Computed values

- Sn₄C₃Ge [Amm2]: MACE-MPA-0 (machine-learned potential) cell volume per atom 19 Å³ per atom
- KMnW2O8 [P-1]: PBE+U cell volume per atom 18 Å³ per atom
- Pr2NiTiO6 [Fm-3m]: GGA-PBEsol cell volume per atom 11 Å³ per atom
- Zr₂SiN₄ [R3m]: SevenNet-0 (machine-learned potential) cell volume per atom 12 Å³ per atom
- hcp Ta: GGA-PBEsol cell volume per atom 18 Å³ per atom [measured: Ta (P-421m): volume = 18.44 Å³/atom (295 K, diffraction)]
- Co₂Fe [I4/mmm]: GGA-PBE cell volume per atom 11 Å³ per atom
- In₅NP₃As [P1], ordered Cm structure: GFN1-xTB (tight binding) cell volume per atom 25 Å³ per atom
- ZrWGe₄ [P2], +1.5% equibiaxial strain in (001): GGA-PBE cell volume per atom 17 Å³ per atom
- hexagonal CrSi₂, under uniaxial strain of +2.4% in the [0001] direction: GGA-PBEsol cell volume per atom 12 Å³ per atom [measured: unstrained CrSi2 (P6422): volume = 12.02 Å³/atom (diffraction)]
- HfSnS₄ [I-4]: GGA-PBE cell volume per atom 31 Å³ per atom
- CoGe [P6₃/mmc]: DFT-LDA cell volume per atom 15 Å³ per atom
- Ge₂InSbS₅ [R3m]: r²SCAN+rVV10 cell volume per atom 23 Å³ per atom
- MoNbCN [Pmm2]: GGA-PBEsol cell volume per atom 10 Å³ per atom
- In6GaP7 [R3m]: SevenNet-0 (machine-learned potential) cell volume per atom 26 Å³ per atom
- VCo₂Al [Fm-3m]: SevenNet-l3i5 (machine-learned potential) cell volume per atom 12 Å³ per atom
- PbCaNb₂O₆ [P4/mmm]: GGA-PBEsol cell volume per atom 13 Å³ per atom
- α-PbO [P4/nmm]: PBE+D3(BJ) cell volume per atom 20 Å³ per atom [measured: volume = 19.64 Å³/atom (2 K, diffraction)]
- Al3InAs4 [P-43m]: PBE+D3 cell volume per atom 24 Å³ per atom
- Li₂AgP [P6₃/mmc], external pressure of 4.5 GPa: GGA-PBE cell volume per atom 15 Å³ per atom
- Sn₂FeNbO₆ [Pmm2]: PET-OMat-S (machine-learned potential) cell volume per atom 14 Å³ per atom
- ordered Ge₀.₇₅Si₀.₂₅O₂ [P2/m]: MACE-MPA-0 (machine-learned potential) cell volume per atom 9 Å³ per atom
- Ge₂SiC [P3m1], external pressure of 12 GPa: r²SCAN cell volume per atom 16 Å³ per atom
- Sn₃SeO₆ [P-1], -1.6% equibiaxial strain in (001): rev-vdW-DF2 cell volume per atom 16 Å³ per atom
- HfSnSe₄ [P2/m]: PBE+D3(BJ) cell volume per atom 25 Å³ per atom